Compound & Space group & Case & Method & Remark & Volume [Å³ per atom] & experimental value \\
\hline
C8H6N2O2Te4 & P-1, #2 & pressurized to 2 GPa & HSE06+D3(BJ) & - & 12.3 & - \\
Li5NBr2 & Immm, #71 & biaxial ε∥ = +3%, (001) plane & MACE-MPA-0 (machine-learned potential) & - & 18.1 & - \\
LuMn2Sn2 & I4/mmm & -4.5% biaxial strain in the (100) plane & HSE & not the ground state & 22.0 & - \\
MgIn2 & I4/mmm, #139 & - & r²SCAN+rVV10 & - & 23.5 & - \\
Pt3CuSi6 & R-3m, #166 & - & r²SCAN & - & 15.8 & - \\
NbS2 & Fmm2 & - & vdW-DF-cx & - & 19.2 & - \\
Ca2YTe3 & P-3m1 & - & HSE & - & 30.9 & - \\
TaWMo2Se8 & P-6m2, #187 & biaxial ε∥ = -1.5%, (0001) plane & r²SCAN+rVV10 & - & 20.6 & - \\
TaRuAgAl & F-43m, #216 & - & MACE-MPA-0 (machine-learned potential) & - & 15.8 & - \\
ZrMn2Pd9 & P4/mmm & -1.2% uniaxial strain along [100] & GGA-PBEsol & - & 14.7 & - \\
Ba2ZnSeO6 & Fm-3m, #225 & - & BEEF-vdW & - & 13.3 & - \\
NaIn4I5 & R-3m & +3.6% biaxial strain in the (0001) plane & r²SCAN+rVV10 & - & 39.9 & - \\
SnSb4Te7 & P-3m1, #164 & - & rev-vdW-DF2 & - & 32.6 & - \\
silver cyanide (AgCN) & R3m, #160 & - & r²SCAN+D3(BJ) & - & 16.9 & - \\
WPd7 & I4/mmm, #139 & - & GFN1-xTB (tight binding) & - & 15.8 & - \\
La4Ir3Zn & Pmm2, #25 & - & GGA-PBEsol & - & 23.8 & - \\
Ga2Al4As5P & P3m1, #156 & - & GGA-PBEsol & - & 22.4 & - \\
SnSTe & P2_1/m, #11 & - & rVV10 & - & 30.3 & - \\
Ga2AlP3 & C222, #21 & - & GAM & - & 20.8 & - \\
CuMoF6 & R-3, #148 & - & MACE-MPA-0 (machine-learned potential) & - & 15.1 & - \\
Au2Al & P63/mmc & - & BEEF-vdW & - & 17.4 & - \\
C5H8BrIN2OS & P-1, #2 & - & SevenNet-l3i5+D3(BJ) (machine-learned potential) & - & 12.9 & volume 13.41 Å³/atom (294 K, diffraction) \\
TiVCr2N4 & Pmm2, #25 & pressurized to 4.5 GPa & PET-OMat-S (machine-learned potential) & - & 8.7 & - \\
Ta3Co4Ge2Si2 & Immm & - & GGA-PBEsol & - & 13.1 & - \\